VCu₂ (P6/mmm) | r2SCAN | formation energy 0.1 eV per atom
CaCu₂Si (P6₃/mmc) | PBEsol | formation energy -0.3 eV per atom
NaSrP (F4̄3m) | RPA@r²SCAN | formation energy -1.0 eV per atom
cubic titanium trialuminide | HSE06 (remark: doubtful: it includes the strain energy of another functional's geometry) | formation energy -0.4 eV per atom [observed: TiAl3 (I4/mmm): formation enthalpy -148 kJ/mol (at 298 K, by direct reaction calorimetry)]
HfTi2GeO8 (Pmmm) | r2SCAN | formation energy -3.0 eV per atom
LaLuCu2O2Se2 (P4mm) | r2SCAN | formation energy -2.2 eV per atom
CsRbLiInH₆ (P3m1) | PBEsol+D3(BJ)+SOC (remark: doubtful: it includes the strain energy of another functional's geometry) | formation energy -0.2 eV per atom
CaAgSb (P63mc) | PBEsol | formation energy -0.7 eV per atom
WMoSi4C6 (P3m1) | MACE-MPA-0 (machine-learned potential) | formation energy 0.0 eV per atom
ordered Zr₀.₅Ti₀.₅Si (Pmc2₁) | PBEsol | formation energy -0.9 eV per atom
NiGaSn (F4̄3m) | LDA | formation energy -0.3 eV per atom
In₂GaSb₂As (P3m1) | PET-OMAD-S (machine-learned potential) | formation energy -0.1 eV per atom
Sr3Ga2As4 (C2/m) | PET-OMAD-S (machine-learned potential) | formation energy -0.8 eV per atom
Na2LiInBr2Cl4 (P1) | PBEsol | formation energy -1.5 eV per atom
BeCd₃Te₃Se (R3m) | PBEsol | formation energy -0.4 eV per atom
ordered CuS₀.₈Te₀.₂ (R3m) | rVV10 (remark: doubtful: it includes the strain energy of another functional's geometry) | formation energy -0.2 eV per atom
BAl3N3P (Amm2) | r²SCAN+rVV10 | formation energy -1.1 eV per atom
SrCaAu2Ga2 (P-3m1) | HSE06 | formation energy -0.7 eV per atom
LaAgInGa2 (Imm2) | BLYP | formation energy -0.4 eV per atom
MgNb₂O₅ (Cmcm) | r2SCAN | formation energy -2.7 eV per atom
Zr2PtNiGe2 (P-4m2) | PBEsol | formation energy -0.9 eV per atom
Ga₃AlNSbAs₂ (Pm) | HSE06 | formation energy -0.3 eV per atom
MgVGe (P4/nmm) | HSE06 | formation energy -0.3 eV per atom
KNaAu₂Te₂ (P3̄m1) | MACE-MPA-0 (machine-learned potential) | formation energy -0.6 eV per atom
Hf₂ScCu₃Al₆ (C2/m) | PBEsol | formation energy -0.4 eV per atom
ZnGa₂STe₃ (P1) | MS-B86bl | formation energy -0.4 eV per atom
BaRu2BP (I4mm) | r²SCAN+D3(BJ)-ATM | formation energy -0.7 eV per atom
Ca₄Cu (Pm3̄m) | r²SCAN-L | formation energy 0.0 eV per atom
YAuOSe (Cmme) | r2SCAN | formation energy -2.1 eV per atom
YAgTe₂ (P2₁2₁2₁) | r2SCAN | formation energy -1.1 eV per atom
ordered Na₁.₅Li₀.₅Se (P4̄m2) | PBEsol | formation energy -1.1 eV per atom
ScPd₂Al₃ (P6/mmm) | AM05 (remark: doubtful: it includes the strain energy of another functional's geometry) | formation energy -0.8 eV per atom